Crystal; Space group; Case; expt.; Theory; Remark; Result
Ta₃Nb₅; P4/mmm, tetragonal; -; -; LDA (VWN); -; DOS within ~0.2 eV of E_F 1.535 states/eV per atom
CuIn₂AsTe₂; I4̄m2, tetragonal; -; -; LDA+SOC; -; ΔE_f -0.20 eV/atom
BiSeO; I4/mmm, tetragonal; at 4 GPa; -; N12-SX; -; theoretical minimum direct band gap 1.442 eV
chalcopyrite CdSnAs₂; -; -1.5% biaxial strain in the (100) plane, other dimensions held; -; GGA-PBEsol; without LO-TO splitting; highest-frequency Γ mode without LO–TO splitting 232 cm⁻¹
AlB2-type HfB₂; -; -1% uniaxial strain along [1-100]; unstrained HfB2 (P6/mmm): volume 9.90 Å³/atom (diffraction); HSE; -; volume 9.8 A^3/atom
NaLiCdO₂; C2/m, monoclinic; -; -; GGA-PBEsol; -; Debye temperature from elastic constants 316.5 K
CsBiF₄; P4/mmm, tetragonal; -; -; DFT-LDA; -; bulk modulus B_0 72 GPa
Li₂Cd₂PSb; R3m, rhombohedral; -; -; r²SCAN; -; lowest zone-center optical phonon frequency (negative if imaginary) 50.26 cm⁻¹
NbPt₃; P6₃/mmc, hexagonal; -; -; HSE; -; ΔE_f -0.79 eV/atom
Sc₄In₂O; I4/mmm, tetragonal; -; -; GGA-PBEsol; -; "DOS within ~0.2 eV of E_F 0.542 states/eV per atom; G_H 34.64 GPa; VRH Young's modulus 91.36 GPa; elastic stiffness c11 163.8 GPa; elastic stiffness c12 57.20 GPa; elastic stiffness c13 42.21 GPa"
CsVOCl₄; C2, monoclinic; -; -; GGA-PBEsol; -; "G_H 3.98 GPa; VRH Young's modulus 10.29 GPa; isotropic Poisson ratio (VRH) 0.292; polycrystalline P-wave velocity 2.133 km/s; polycrystalline shear wave velocity 1.157 km/s; Debye temperature from elastic constants 127.7 K"
CsNaMg₂P₂; P4mm, tetragonal; -; -; PET-OMat-S (machine-learned potential); -; volume 27.6 A^3/atom